Computed values

formula & symmetry & case & method & remark & result & measured \\
\hline
thallium(I) hexafluoroantimonate & #166 & - & DFT-r2SCAN & has imaginary modes; without LO-TO splitting & top optical phonon 630 cm⁻¹ & - \\
rammelsbergite (nickel diarsenide) & #58 & - & DFT-r2SCAN & - & rms displacement at 298 K (Ni, a) 0.069 Å; rms displacement at 298 K (Ni, b) 0.062 Å; rms displacement at 298 K (Ni, c) 0.071 Å; rms displacement at 298 K (As, a) 0.074 Å; rms displacement at 298 K (As, b) 0.067 Å; rms displacement at 298 K (As, c) 0.074 Å & - \\
Br2 H12 Sr7 & #174 & - & DFT-r2SCAN & - & largest longitudinal e 0.12 C/m²; largest longitudinal d 2.3 pC/N; largest shear d 4.6 pC/N; size of hydrostatic d 0.0 pC/N; largest longitudinal g 26.9 mV m/N; largest thickness coupling k2 0.2 % & - \\
Ba1 Ni4 O8 & #166 & Ba 3d5/2 core level & DFT-HSE06 & - & binding energy from the valence band top 774.38 eV & - \\
Ga1 Na3 S3 & #14 & - & DFT-r2SCAN & - & mean on site force constant (Na) 31 N/m; mean on site force constant (Ga) 200 N/m; mean on site force constant (S) 106 N/m & - \\
Ag1 Al1 P2 S6 & #43 & - & DFT-r2SCAN & signs depend on the cell's orientation & ions' part of the Pockels coefficient (r13) 5.09 pm/V; ions' part of the Pockels coefficient (r33) -1.76 pm/V; ions' part of the Pockels coefficient (r51) 2.16 pm/V; ions' part of the Pockels coefficient (r23) -0.85 pm/V; ions' part of the Pockels coefficient (r42) 0.76 pm/V & - \\
Ga1 La1 O5 Sr2 & #69 & - & DFT-r2SCAN & - & energy above hull 4 meV/atom; cohesive energy 5.71 eV/atom; density 5.84 g/cm³ & - \\
Al1 F1 O3 Sr2 & #129 & - & DFT-r2SCAN & - & strongest infrared line 428 cm-1; strongest infrared line's intensity 1584 km/mol; total infrared intensity 3949 km/mol; highest polar longitudinal frequency 743 cm-1 & - \\
Co2 Fe1 Si1 & #225 & Fe 2p core level, reference: LaFePO, in space group 129 & DFT-r2SCAN & - & binding energy from the Fermi level 707.87 eV; binding energy shift 1.07 eV; initial state part of the shift 1.39 eV; screening part of the shift -0.32 eV & - \\
TaSbO4 & Pnna & holes & r2SCAN with spin–orbit coupling & - & highest power factor over relaxation time (300 K) 14 ×10¹⁰ W/(m K² s); highest power factor over relaxation time (600 K) 29 ×10¹⁰ W/(m K² s); highest power factor over relaxation time (900 K) 38 ×10¹⁰ W/(m K² s) & - \\
NaCl-type holmium monoarsenide & - & positive charge carriers (holes) & DFT-HSE06 & - & Seebeck coefficient at 300 K (doping 1e+18 per cm³) -6 μV/K; Seebeck coefficient at 300 K (doping 1e+19 per cm³) -6 μV/K; Seebeck coefficient at 300 K (doping 1e+20 per cm³) -5 μV/K; Seebeck coefficient at 300 K (doping 1e+21 per cm³) 14 μV/K & - \\
ordered ZnTe$_{0.125}$Se$_{0.875}$ & #216 & electrons as charge carriers & HSE06 with spin–orbit coupling & - & highest power factor over relaxation time (300 K) 1.5 ×10¹⁰ W/(m K² s); highest power factor over relaxation time (600 K) 4.1 ×10¹⁰ W/(m K² s); highest power factor over relaxation time (900 K) 7.3 ×10¹⁰ W/(m K² s) & - \\
ordered Cd$_{0.5}$Zn$_{0.5}$Te & #115 & - & r2SCAN+rVV10 & - & isochoric specific heat at 298 K 0.224 J/(g K) & - \\
Bi1 La2 Ni1 O6 & #14 & - & r2SCAN+U & - & mean on site force constant (La) 157 N/m; mean on site force constant (Bi) 290 N/m; mean on site force constant (Ni) 166 N/m; mean on site force constant (O) 110 N/m & - \\
Bi2B8O15 & P-1 & electrons & r2SCAN with spin–orbit coupling & The electrons are so heavy that they may hop rather than move in bands, which the calculation assumes & Seebeck coefficient at 900 K (doping 1e+18 per cm³) -776 μV/K; Seebeck coefficient at 900 K (doping 1e+19 per cm³) -577 μV/K; Seebeck coefficient at 900 K (doping 1e+20 per cm³) -378 μV/K; Seebeck coefficient at 900 K (doping 1e+21 per cm³) -178 μV/K & - \\
Tl2PdCl4 & P4/mmm & - & r2SCAN+rVV10 & - & volume 29.6 Å³ per atom & volume 31.39 Å³/atom (diffraction) \\